Simulation summary

- CsCuO$_{2}$ (cesium copper oxide) (space group Cmcm, No. 63): DFT-LDA volume 20 Å³/atom [experiment: volume 21.59 Å³/atom (diffraction)]
- Fe-Co-Pt-Ni compound FeCoPtNi (space group Pmmm, No. 47), +1% biaxial strain in the (001) plane: PET-OMat-S (machine-learned potential) volume 13 Å³/atom
- BaHfSiCl (space group R3m, No. 160): PET-MAD-S 1.6 (machine-learned potential) volume 27 Å³/atom
- zinc-blende SiC: SevenNet-l3i5 (machine-learned potential) volume 11 Å³/atom [experiment: volume 10.35 Å³/atom (diffraction)]
- Li$_{2}$VSe$_{2}$ (lithium vanadium selenide) (space group Fmm2, No. 42), -2% biaxial strain in the (001) plane: DFT (PBEsol) volume 20 Å³/atom
- PbHgS$_{2}$ (lead mercury sulfide) (space group R-3m, No. 166), at 1 GPa: DFT (PBEsol) volume 23 Å³/atom
- HfSnS$_{4}$ (hafnium tin sulfide) (space group P3m1, No. 156): rev-vdW-DF2 volume 23 Å³/atom
- Ag$_{2}$HgSiTe$_{4}$ (space group I-42m, No. 121): r2SCAN+D3(BJ) volume 31 Å³/atom
- rhombohedral BaTiO$_{3}$, -1.5% biaxial strain in the (0001) plane: PET-OMAD-S (machine-learned potential) volume 12 Å³/atom [experiment: unstrained BaTiO3 (R3m): volume 12.84 Å³/atom (diffraction)]
- Pb$_{2}$HfTiO$_{6}$ (lead hafnium titanium oxide) (space group P4mm, No. 99): DFT (PBEsol) volume 13 Å³/atom
- Sr-Ga-Al compound Sr$_{2}$Ga$_{3}$Al$_{5}$ (space group P2, No. 3), at 1 GPa: PET-OMat-S (machine-learned potential) volume 22 Å³/atom
- Tl4As3 (space group R-3m): PET-OMat-S (machine-learned potential) volume 28 Å³/atom
- Cd$_{2}$Ga$_{2}$O$_{5}$ (cadmium gallium oxide) (space group P-3m1, No. 164): rev-vdW-DF2 volume 12 Å³/atom
- Ag$_{2}$Ta$_{2}$P$_{3}$Cl$_{3}$ (space group Amm2, No. 38): MACE-MPA-0 (machine-learned potential) volume 19 Å³/atom
- Y$_{3}$Sc$_{5}$N$_{8}$ (yttrium scandium nitride) (space group Cmm2, No. 35): DFT-LDA volume 12 Å³/atom
- SnPbSi$_{6}$ (tin lead silicide) (space group R3m, No. 160): revPBE volume 25 Å³/atom